First-principles data

Within PBE, ordered Mg0.5Hg0.25Zn0.25O(010) surface in Amm2 (d_slab = 8.0 Å) (remark: doubtful: the cells may differ in a second way, such as a distortion that only some of them made, so their differences needn't come from the stated change) is found to have a surface energy of 1.4 J/m².
The (100) surface of FeCl2 in P42/mnm (5.9 Å film) was studied in LDA (remark: not the ground state), where its net magnetic moment equals 1.3 μB per atom.
The (11-20) surface of Ag3In in P-6m2 (6.1 Å film) was studied in r²SCAN+SOC, where its work function equals 4.2 eV.
Within PBE, the (010) surface of YScIn2N4 in Cm (6.6 Å film) (remark: doubtful: it includes the strain energy of another functional's geometry) is found to have a surface energy of 1.8 J/m².
Within r2SCAN, PtRu(11-20) surface in P-6m2 (d_slab = 5.5 Å) is found to have a surface energy of 2.5 J/m².
Within HSE06@PBE, a neutral sulfur antisite on the selenium site in ordered CdSe0.5S0.5 in P-4m2 (32 atoms per supercell) is found to have a calculated widest gap near the Fermi level of 1.735 eV and a calculated gap between filled and empty levels of 1.735 eV.
Within PBE, boron incorporated on the silicon sublattice (site 7 of 10) in GeCSi10 in P1 (1/30 substitution) is found to have a calculated gap between filled and empty levels of 0.000 eV.
Within rev-vdW-DF2, a two-dimensional structure of ordered SnSe0.5Te0.5 in P2_1/m (1 monolayer) is found to have an ionization potential of 4.4 eV.
beta′-ZnCu(110) surface (d_slab = 6.3 Å) was studied in MACE-MPA-0 (machine-learned potential), where its surface energy equals 1.0 J/m².
FeSi-type RuSi(001) surface in P2_13 (d_slab = 4.7 Å) was studied in LDA, where its work function equals 4.9 eV.
The (11-20) surface of TlBiSeTe in R3m (8.7 Å film) was studied in PBE0@PBE, where its ionization potential equals 5.2 eV.
cubic ZrBaO3 was studied in optB88-vdW, where its bulk modulus equals 157 GPa.
Al2NiRu(110) surface in P4/mmm (d_slab = 4.2 Å) was studied in PBE, where its density of states within about 0.2 eV of the Fermi level equals 0.870 states/eV per atom.
Within rev-vdW-DF2, a sheet of BP in P-6m2 (3 layers) is found to have an electron affinity of 4.5 eV.
InAlN2 in Pmc21 was studied in PBE0@PBE, where its calculated band gap equals 3.0 eV. When Al0.5In0.5N (alloy, wurtzite, P63mc) is measured, the optical gap is 2.56 eV (film, sputtered on sapphire, degenerate n-type 10^20-10^21 cm-3, Burstein-Moss shifted).
ordered Mg0.5Cd0.5Se(11-20) surface in P3m1 (d_slab = 8.6 Å) was studied in PBE, where its surface energy equals 0.3 J/m².
Within MACE-MPA-0 (machine-learned potential), C16 NiZr2 is found to have a volume of 19 Å³ per atom. Experimentally, NiZr2 (I4/mcm) has a volume of 18.47 Å³/atom (diffraction).
Within LDA, bismuth incorporated on the germanium sublattice (3-fold site) in SnSi2CGe2 in P3m1 ((0001) biaxial strain ε_∥ = -2% (ordered-cell indexing), 1 of 8 sublattice sites) (remark: doubtful) is found to have a net spin moment of the cell of 0.239 μB and a largest spin moment on one atom of 0.009 μB.
Si2CGe(100) surface in Pmn2_1 (d_slab = 10.1 Å) was studied in r2SCAN (remark: doubtful: it includes the strain energy of another functional's geometry), where its surface energy equals 1.1 J/m².
Within PBEsol, a neutral indium vacancy defect (site 5 of 5) in ordered InP0.8As0.2 in Cm (pure-element reservoirs, 30-atom supercell) (remark: doubtful) is found to have a formation energy of 3.9 eV.
Within MACE-MPA-0 (machine-learned potential), the (010) surface of Pt3NiSi4 in P21/m (8.8 Å film) is found to have a surface energy of 1.5 J/m².
Within PBE, CdGaAlTe4 in C2 is found to have a mean electron effective mass of 0.30 electron masses.
PdMnTe2 in P-3m1 was studied in MACE-MPA-0 (machine-learned potential), where its lowest optical phonon at the zone centre (negative if imaginary) equals 44.75 cm⁻¹.
The (11-20) surface of Ge3Si in R3m (8.0 Å film, hydrogen-capped) was studied in HSE06@PBE, where its calculated band gap equals 1.7 eV.